SrNiSi2 (R-3m)
functional: MACE-MPA-0 (machine-learned potential)
remark: without LO-TO splitting
highest-frequency Γ mode without LO–TO splitting: 320 cm-1

chalcopyrite zinc tin antimonide, -1% [110] uniaxial strain
functional: r²SCAN
remark: without LO-TO splitting
highest-frequency Γ mode without LO–TO splitting: 202 cm-1

tetragonal TaGe (I41md, no. 109), lattice parameters set to TaP values
functional: HISS
remark: without LO-TO splitting
highest-frequency Γ mode without LO–TO splitting: 328 cm-1

trigonal HgZn5Se2Te4 (P3m1, no. 156)
functional: r²SCAN
remark: without LO-TO splitting
highest-frequency Γ mode without LO–TO splitting: 227 cm-1

vacancy-ordered double perovskite Cs2TeBr6 (Fm-3m)
functional: r²SCAN
remark: without LO-TO splitting
highest-frequency Γ mode without LO–TO splitting: 188 cm-1

CaRu2GeAs (I4mm)
functional: HSE
remark: without LO-TO splitting
highest-frequency Γ mode without LO–TO splitting: 292 cm-1

tetragonal Zn2ScPd3 (P4/mmm, no. 123)
functional: BEEF-vdW
remark: without LO-TO splitting
highest-frequency Γ mode without LO–TO splitting: 240 cm-1

monoclinic Li4AgAu3Se4 (C2/m, no. 12), lattice parameters set to Li4AgAu3S4 values
functional: SevenNet-l3i5 (machine-learned potential)
remark: without LO-TO splitting
highest-frequency Γ mode without LO–TO splitting: 427 cm-1

orthorhombic Sr2FeO3 (Immm, no. 71)
functional: HSE
remark: doubtful; without LO-TO splitting
highest-frequency Γ mode without LO–TO splitting: 556 cm-1

CsInSe2 (I-4m2), on the lattice of CsInTe2
functional: WC
remark: without LO-TO splitting
highest-frequency Γ mode without LO–TO splitting: 189 cm-1

orthorhombic Cd4SSe2Te (Cmmm, no. 65)
functional: SevenNet-l3i5 (machine-learned potential)
remark: without LO-TO splitting
highest-frequency Γ mode without LO–TO splitting: 183 cm-1

tetragonal V2Te (I4/mmm, no. 139)
functional: PET-OMat-S (machine-learned potential)
remark: without LO-TO splitting
highest-frequency Γ mode without LO–TO splitting: 218 cm-1

tetragonal MoPtAl2 (P4/mmm, no. 123), -1% isotropic strain within the (001) plane
functional: r²SCAN
remark: without LO-TO splitting
highest-frequency Γ mode without LO–TO splitting: 360 cm-1

tetragonal Ca3Sc2Os (P4/mmm, no. 123)
functional: r²SCAN
remark: without LO-TO splitting
highest-frequency Γ mode without LO–TO splitting: 301 cm-1

Hg4SSeTe2 (R3m), on the lattice of Cd4SSeTe2
functional: r²SCAN
remark: without LO-TO splitting
highest-frequency Γ mode without LO–TO splitting: 242 cm-1

orthorhombic Cd3BeSeTe3 (Pmm2, no. 25), lattice parameters set to Hg3BeSeTe3 values
functional: PET-OMAD-S (machine-learned potential)
remark: without LO-TO splitting
highest-frequency Γ mode without LO–TO splitting: 439 cm-1

hexagonal boron nitride, strained +4.5% in shear between [1-100] and [0001]
functional: r2SCAN+rVV10
remark: doubtful: the differences between the cells may be largely numerical noise or rounding; without LO-TO splitting
highest-frequency Γ mode without LO–TO splitting: 1370 cm-1
measured: unstrained BN (hexagonal, P63/mmc): highest zone-centre phonon = 1370 cm⁻¹ (Lorentz oscillator parameters from literature infrared data)

orthorhombic HfTaW4 (Cmmm, no. 65)
functional: GGA-PBEsol
remark: without LO-TO splitting
highest-frequency Γ mode without LO–TO splitting: 205 cm-1

CdAlSbSe (R3m)
functional: GGA-PBEsol
remark: without LO-TO splitting
highest-frequency Γ mode without LO–TO splitting: 337 cm-1

tetragonal LaCuTe (P4/nmm, no. 129), lattice parameters set to LaAuTe values
functional: PET-OMat-S (machine-learned potential)
remark: without LO-TO splitting
highest-frequency Γ mode without LO–TO splitting: 128 cm-1

TiCo4Ag3 (I4/mmm)
functional: GGA-PBEsol
remark: doubtful; without LO-TO splitting
highest-frequency Γ mode without LO–TO splitting: 267 cm-1

trigonal BaCaZn2Ag2 (P-3m1, no. 164)
functional: HSE
remark: without LO-TO splitting
highest-frequency Γ mode without LO–TO splitting: 175 cm-1

CaMg2Cu2 (I4/mmm)
functional: GGA-PBEsol
remark: without LO-TO splitting
highest-frequency Γ mode without LO–TO splitting: 298 cm-1

cubic TiMnRhGe (F-43m, no. 216), +1.6% isotropic strain within the (001) plane
functional: r²SCAN
remark: without LO-TO splitting
highest-frequency Γ mode without LO–TO splitting: 272 cm-1

tetragonal Pd2CoAu (P4/mmm, no. 123)
functional: PET-OMat-S (machine-learned potential)
remark: without LO-TO splitting
highest-frequency Γ mode without LO–TO splitting: 223 cm-1

tetragonal ordered Ba0.25Ca0.75S (P4/mmm, no. 123)
functional: CAM-B3LYP+SOC
remark: without LO-TO splitting
highest-frequency Γ mode without LO–TO splitting: 301 cm-1

orthorhombic Ru2RhNiAl4 (Pmm2, no. 25)
functional: GGA-PBEsol
remark: without LO-TO splitting
highest-frequency Γ mode without LO–TO splitting: 406 cm-1

ScAlN2 (Pmc21)
functional: GGA-PBEsol
remark: without LO-TO splitting
highest-frequency Γ mode without LO–TO splitting: 745 cm-1

elpasolite Cs2NaScBr6
functional: GGA-PBEsol
remark: without LO-TO splitting
highest-frequency Γ mode without LO–TO splitting: 243 cm-1

hexagonal Zr4AlC2As (P-6m2, no. 187)
functional: GGA-PBEsol
remark: without LO-TO splitting
highest-frequency Γ mode without LO–TO splitting: 557 cm-1

trigonal ReWSe3Te (P3m1, no. 156)
functional: rVV10
remark: without LO-TO splitting
highest-frequency Γ mode without LO–TO splitting: 282 cm-1

tetragonal ordered Si0.125Ge0.875 (I-42m, no. 121)
functional: r²SCAN
remark: without LO-TO splitting
highest-frequency Γ mode without LO–TO splitting: 389 cm-1